Mn5O8 (space group C2/m)
functional: DFT-r2SCAN
volume: 10.3 Å³/atom
observed: volume = 10.42 Å³/atom (diffraction)

Pb2Zr11N10 (space group P-3m1)
functional: DFT-r2SCAN
energy above competing phases: 30 meV/atom
states at Fermi level: 0.28 per eV per atom

Zn30GeTe24S5 (space group C2)
functional: HSEsol
volume: 26.2 Å³/atom

CaMg3Te4 (space group P-3m1)
functional: r2SCAN+rVV10
formation energy: -1.13 eV/atom

Li2BeSiSe4 (space group I-4), (100) slab
functional: DFT-r2SCAN
ionization potential: 6.19 eV

NaScSi2O6 (space group C2/c), (110) slab
functional: DFT-r2SCAN
remark: on (110), C next to Sc, H to O
barrier to splitting gaseous CH4 in r2SCAN: 1.3 eV
barrier to splitting adsorbed CH4 in r2SCAN: 1.47 eV
transition-state energy for splitting CH4 in r2SCAN: 1.30 eV
energy of CH4's fragments side by side in r2SCAN: 1.24 eV

KC6 (space group P63/mmc)
functional: r2SCAN+rVV10
formation energy: -0.05 eV/atom

PbZn31S32 (space group P-43m)
functional: DFT-r2SCAN
formation energy: -0.95 eV/atom

2H-NbSe2 (space group P63/mmc)
functional: r2SCAN+rVV10
volume: 22.6 Å³/atom
observed: volume = 21.44 Å³/atom (diffraction)

Ag8MnGa7O8S8 (space group P1)
functional: r2SCANh
formation energy: -1.02 eV/atom

Hf4Zr16O37S (space group P1), neutral Zr vacancy, Zr-rich
functional: DFT-r2SCAN
formation energy: 1.89 eV

ordered Sn0.5Ge0.25Si0.25 (space group I-42d)
functional: DFT-r2SCAN
volume: 27.9 Å³/atom

Pt2Sb (space group Pnma), (100) slab
functional: DFT-r2SCAN
work function: 4.71 eV

PrNiF6 (space group P-1)
functional: r2SCAN+U
remark: 4f moments left out
magnetic moment: 0.00 μB/atom

CdSnBi2 (space group I-42d)
functional: HSE06 with spin-orbit coupling
calculated band gap: 0.00 eV

Ba3SrZrW3O6N6 (space group Cc)
functional: DFT-HSE06
calculated band gap: 1.85 eV